When FeAs (orthorhombic MnP-type, Pnma) is measured, a = 5.442, b = 3.373, c = 6.028 Å (300 K, Pnma setting, diffraction, on the paper's own axes). When unstrained FeAs (Pnma) is measured, the density is 7.85 g/cm³ (300 K).
Q: What does PBEsol give for MnP-type FeAs in Pnma (-1.5% biaxial strain in the (100) plane)?
A: The lattice parameter along the a axis is 5.450 angstrom, the b-axis length is 3.171 angstrom, the lattice parameter c is 5.871 angstrom, the ρ is 8.561 g/cc, the mean NN distance is 2.299 angstrom and the shortest As nearest-neighbour distance is 2.299 angstrom.

Q: What does PBEsol give for NiTi7Si8 in Cm?
A: The lattice parameter along the a axis is 9.883 angstrom, the b-axis length is 7.232 angstrom, the lattice parameter c is 8.068 angstrom, the ρ is 4.496 g/cc, the mean NN distance is 2.447 angstrom and the β angle of the conventional unit cell is 127.6 degrees.

Task: estimate the PBEsol result for NbHfC2 in P4/mmm (+1.5% biaxial strain in the (001) plane).
Answer: lattice parameter along the a axis 3.249 angstrom, lattice parameter c 4.492 angstrom, ρ 10.35 g/cc, mean NN distance 2.246 angstrom, shortest Hf nearest-neighbour distance 2.246 angstrom and longest Hf bond length in the first coordination shell 2.297 angstrom

Q: What does PBE give for ZrHfN2 in P4/mmm?
A: The lattice parameter along the a axis is 3.232 angstrom, the lattice parameter c is 4.576 angstrom, the ρ is 10.34 g/cc and the mean NN distance is 2.285 angstrom.

Q: What does PBE+U give for Ni2SrBa3O6 in Cc?
A: The lattice parameter along the a axis is 5.803 angstrom, the b-axis length is 11.38 angstrom, the lattice parameter c is 12.45 angstrom and the β angle of the conventional unit cell is 94.00 degrees.

Task: estimate the PBEsol result for PdPtGeSi in Pm (+2% biaxial strain in the (010) plane).
Answer: lattice parameter along the a axis 5.789 angstrom, b-axis length 3.464 angstrom, lattice parameter c 6.191 angstrom, ρ 10.76 g/cc, mean NN distance 2.473 angstrom and shortest Pd nearest-neighbour distance 2.453 angstrom

Q: What does r²SCAN+D3(BJ) give for TiHf3Se8 in C2/m?
A: The lattice parameter along the a axis is 25.41 angstrom, the b-axis length is 3.701 angstrom, the lattice parameter c is 6.405 angstrom, the ρ is 6.921 g/cc, the mean NN distance is 2.623 angstrom and the β angle of the conventional unit cell is 104.6 degrees.

Task: estimate the rev-vdW-DF2 result for Sn3CuO4 in P4mm.
Answer: lattice parameter along the a axis 3.844 angstrom, lattice parameter c 9.063 angstrom, ρ 5.996 g/cc and mean NN distance 2.136 angstrom

Q: What does r2SCAN give for TaNb2WRu2 in P4mm (+1.5% biaxial strain in the (110) plane)?
A: The lattice parameter along the a axis is 3.190 angstrom, the lattice parameter c is 9.668 angstrom, the ρ is 12.71 g/cc, the mean NN distance is 2.726 angstrom, the shortest Ru nearest-neighbour distance is 2.707 angstrom and the longest Ru bond length in the first coordination shell is 3.272 angstrom.

Task: estimate the PBE result for Li2H2SbCl in Pm (at 5 GPa).
Answer: lattice parameter along the a axis 4.509 angstrom, b-axis length 4.057 angstrom, lattice parameter c 4.716 angstrom, ρ 3.337 g/cc, mean NN distance 1.962 angstrom and shortest Sb nearest-neighbour distance 1.731 angstrom

Q: What does rev-vdW-DF2 give for Ag2TeO3 in Pma2?
A: The lattice parameter along the a axis is 10.49 angstrom, the b-axis length is 5.233 angstrom, the lattice parameter c is 3.262 angstrom, the ρ is 7.261 g/cc and the mean NN distance is 2.111 angstrom.

Task: estimate the PBE+D3(BJ) result for GaInSSe in P-3m1 (+2.4% biaxial strain in the (0001) plane).
Answer: lattice parameter along the a axis 3.890 angstrom, lattice parameter c 15.89 angstrom, ρ 4.713 g/cc, mean NN distance 2.534 angstrom, shortest In nearest-neighbour distance 2.628 angstrom and longest In bond length in the first coordination shell 2.628 angstrom